STGS (space group P321) | DFT-PBEsol | low-frequency dielectric constant: 16 [measured: static permittivity 11.8 (langasite type, single crystal, along a, 298 K)]
fergusonite lanthanum niobate (space group C2/c) | DFT-PBEsol | low-frequency dielectric constant: 24 [measured: static permittivity 19.3 (microwave dielectric ceramic)]
spinel cobalt chromite (space group Fd-3m) | PBEsol+U (remark: on the crystal relaxed again in that, with a U of 3.32 eV on Co and 2.8 eV on Cr) | low-frequency dielectric constant: 11
BiMg2VO6 (space group Pnma) | DFT-HSE06 | low-frequency dielectric constant: 12
barium pentatitanate (space group P21/c) | PBE0 | low-frequency dielectric constant: 50 [measured: static permittivity 41 (ceramic, microwave frequency, hot pressed at 1050 C)]
ilmenite nickel titanate | r²SCAN+D3, with HSE06's ε∞ | low-frequency dielectric constant: 19 [measured: static permittivity 17.8 (ceramic, microwave frequency (GHz))]
cobalt(II) bromide (space group P-3m1) | revPBE (remark: it relaxed far from the starting structure) | low-frequency dielectric constant: 6
BaGa2Si2O8 (space group C2/c) | BLYP | low-frequency dielectric constant: 8 [measured: BaGa2Si2O8 (phase not stated): static permittivity 7.6 (ceramic, microwave frequency)]
cubic sodium tungstate | r²SCAN+D4 | low-frequency dielectric constant: 6 [measured: static permittivity 5.6 (ceramic, microwave frequency)]
indium phosphide | r²SCAN0 | low-frequency dielectric constant: 11 [measured: static permittivity 12.4 (300 K)]
wulfenite (PbMoO4) (space group I41/a) | PBE0 | low-frequency dielectric constant: 40 [measured: static permittivity 34 (along a, 297.5 K)]
indium(I) bromide (space group Cmcm) | r²SCANh | low-frequency dielectric constant: 53 [measured: static permittivity 34.7]
CaTa4O11 (space group P6322) | B3LYP | low-frequency dielectric constant: 42 [measured: static permittivity 52.3 (along c, LCR meter)]
silicon | HSE06+D3 | low-frequency dielectric constant: 11 [measured: static permittivity 11.7 (cubic, 298 K)]
gallium nitride | PBE0 | low-frequency dielectric constant: 10 [measured: static permittivity 9 (300 K)]
KIO4 (space group I41/a) | DFT-PBEsol | low-frequency dielectric constant: 6 [measured: static permittivity 5.09 (scheelite structure, polycrystal, 298 K)]
perovskite yttrium orthoferrite | r²SCAN+U, with HSE06's ε∞ | low-frequency dielectric constant: 24
neodymium phosphate (space group P21/c) | revPBE+D3 | low-frequency dielectric constant: 12 [measured: static permittivity 10.3 (ceramic, microwave frequency)]
rutile MnF2 (space group P42/mnm) | DFT-PBEsol | low-frequency dielectric constant: 9
potassium chloride | PBE+D3 | low-frequency dielectric constant: 5 [measured: static permittivity 5.03 (298 K, at 0.01 MHz)]
BaEr2ZnO5 (space group Pnma) | DFT (LDA) | low-frequency dielectric constant: 18 [measured: static permittivity 16.3 (ceramic, at 9.9 GHz)]
gallium phosphide | DFT-r2SCAN | low-frequency dielectric constant: 11 [measured: static permittivity 11 (298 K)]
α-KNO3 (space group Pnma) | r²SCAN+D3 | low-frequency dielectric constant: 4 [measured: static permittivity 5 (niter)]
ZrSiO4 (space group I41/amd) | r²SCAN+D4 | low-frequency dielectric constant: 12 [measured: static permittivity 12 (zircon, ceramic, approximate value)]